Calculated properties

According to DFT-r2SCAN, HfSe (space group P4/nmm) has a magnetic moment per atom of 0.00 μ_B/atom.
At the DFT-r2SCAN level, a neutral S vacancy in Na5AgGe2S7 (space group C2/c) shows a change in net magnetic moment per vacancy of 0.00 μB.
At the DFT-r2SCAN level, Li3Rh2In3 (space group R3m) shows a V/N of 16.3 Å³/atom.
At the DFT-r2SCAN level, the (100) face of Al2SeO6 (space group P4_2/mnm) shows a surface energy of 1.25 J m⁻².
At the the study of doping limits (r2SCAN+rVV10, against HSE06's band edges) level, Ag2CdSnSe3S (space group P1) shows an E_pin(p-type) − E_VBM of 0.40 eV and an E_CBM − E_pin for n-type doping of 0.101 eV.
At the DFT-r2SCAN level, TiCuIn (space group P6_3/mmc) shows a magnetic moment per atom of 0.00 μ_B/atom.
According to DFT-r2SCAN, the (100) face of Cu2CdGeTe2S2 (space group C2) has a surface energy of 0.30 J m⁻².
At the DFT-r2SCAN level, Zr5Sb3N (space group P6_3/mcm) shows a bulk elastic modulus of 129 GPa.
According to DFT-r2SCAN, SmTiGe (space group I4/mmm) (no spin) has a V/N of 21.9 Å³/atom. Experimentally, SmTiGe (I4/mmm) has a volume of 21.49 Å³/atom (diffraction).
At the DFT-r2SCAN level, Cu3InO6 (space group C2/m) shows a theoretical bandgap energy of 0.26 eV.
At the DFT-r2SCAN level, ZrNi4As2 (space group P4_2/mnm) shows a formation enthalpy of -0.57 eV/atom.
At the DFT-HSE06 level, Y7In3N2 (space group Cmmm) shows a theoretical bandgap energy of 0.00 eV.
At the DFT-r2SCAN level, LaPd4Au2 (space group I4/mmm) shows a shear modulus of 34 GPa and a Young's modulus of 95 GPa.
At the DFT-HSE06 level, Hf3GeO8 (space group I-42m) shows a theoretical Eg^dir of 6.59 eV and a theoretical electronic band gap Eg with SOC included of 6.39 eV.
According to DFT-r2SCAN, the point defect He_i in Zr4CN3 (space group R-3m) has an Eb of one added He atom of -3.81 eV, a ΔV_rel(He_i) of 5.2 Å^3 and a total magnetic moment of the cell with one extra He atom relative to the pristine cell of 0.00 μB.
At the r2SCAN+rVV10 level, ZrTi2Ga5 (space group I4/mmm) shows a V/N of 16.1 Å³/atom.
At the r2SCAN+rVV10 level, KIn4 (space group I4/mmm) shows a ρ_calc of 5.66 g cm⁻³, a formation energy ΔEcp relative to the most competing phases of -42 meV atom⁻¹, an atomization energy per atom of 2.54 eV/atom and a DOS at the Fermi level of 0.23 per eV per atom.
According to DFT-r2SCAN, V3PdCu (space group I4mm) has a ρ_calc of 7.99 g cm⁻³, a formation energy ΔEcp relative to the most competing phases of 0 meV atom⁻¹, an atomization energy per atom of 4.53 eV/atom and a DOS at the Fermi level of 0.84 per eV per atom.
According to r2SCAN+rVV10, Sc4Al2O (space group I4/mmm) has a V/N of 19.3 Å³/atom.
At the DFT-HSE06 level, TiVO3 (space group R3c) shows a largest site-resolved magnetic moment of 2.00 μB, a magnetization of 0.00 T and an energy of the lowest non-ferromagnetic order relative to the ferromagnetic state of -64 meV per magnetic atom.
At the DFT-r2SCAN level, the (10-14) surface of Mo2O3 (space group R-3c) shows a surface energy of 2.28 J m⁻².
At the DFT-HSE06 level, CaCu3Sn4O12 (space group Im-3) (remark: the magnetic order is undecided) shows a largest site-resolved magnetic moment of 0.74 μB, a magnetization of 0.16 T and an energy of the lowest non-ferromagnetic order relative to the ferromagnetic state of 0.0 meV per magnetic atom.
According to DD-RSH-CAM, wurtzite-derived BeSiN2 has a theoretical bandgap energy of 7.49 eV.
At the HSE06, as a correction to r2SCAN+rVV10 level, the (011) face of BaTeS3 (space group Pnma) (remark: about 0.7 eV more on a face of like energy) shows an IP (HSE06, most stable facet) of 5.26 eV and an E_vac − EC (HSE06) of 2.58 eV.
According to r2SCAN+U+rVV10, NiFeO(PO4) (space group Pnma) has a formation enthalpy of -1.99 eV/atom.
According to G₀W₀@r2SCAN, Na2Zn(PO4)(OH) (space group P2_1/c) (start: r²SCAN) has a lowest direct r2SCAN+G0W0 bandgap of 7.28 eV and a minimum direct gap minus fundamental gap from G0W0 on top of r2SCAN of 0.04 eV.
According to DFT-r2SCAN, the (100) face of HfCo3Si2 (space group C2/m) (remark: on the second side of (100), O next to Hf, H to Co and Hf) has a dissociation barrier of adsorbed H2O (r2SCAN) of 0.40 eV and a transition-state energy ETS for dissociative adsorption of H2O (r²SCAN) of -0.65 eV.
According to DFT-r2SCAN, the (010) face of Ti6Mn5Al (space group Immm) has a surface energy of 1.72 J m⁻².
At the G0W0 with spin-orbit coupling level, SrGa2Se4 (space group Cccm) shows a theoretical bandgap energy of 3.35 eV.
According to DFT-HSE06, CsCuO (space group I4/mmm) has a theoretical Eg^dir of 2.47 eV and a theoretical electronic band gap Eg with SOC included of 2.46 eV.
According to DFT-r2SCAN, BaAu2As4 (space group Fddd) has a formation enthalpy of -0.52 eV/atom.
According to the study of a defect (r2SCAN+rVV10, against HSE06's band edges), the point defect S_i in In2Te5(I) has an E_f(defect) at EF = (EV + EC)/2 for the most favorable chemical potentials of 1.43 eV and an interstitial formation energy at mid-gap (elemental reference) of 0.78 eV.